Computed values

Formula & Symmetry & System & Method & Result & measured \\
\hline
IrRuBaGe$_2$ (100) surface & I$\bar{4}$m2 & 8.5 Å slab & PBEsol & γ$_{surf}$ 1.51 J/m2 & - \\
AlCa$_2$Sr & P4mm & - & HSE06 & density of states within about 0.2 eV of the Fermi energy 0.622 states/eV per atom; ⟨v$_F$⟩ 4.983 10⁵ m/s & - \\
HfPbTl$_2$S$_4$ & C2/c & - & r²SCAN & a 15.58 Å; b-axis lattice constant 8.280 Å; lattice parameter c 6.775 Å & a = 15.47, b = 8.226, c = 6.71 Å (on the paper's own axes) \\
MoW$_2$Ta$_3$ & Cmmm & Ag$_\text{Mo}$, 25% Ag doping & r²SCAN & a 4.569 Å; b-axis lattice constant 13.71 Å; lattice parameter c 6.449 Å; average bond length at the dopant site (8 nearest neighbors) 2.847 Å; per-atom volume change ΔV/V$_0$ 0.603 % & - \\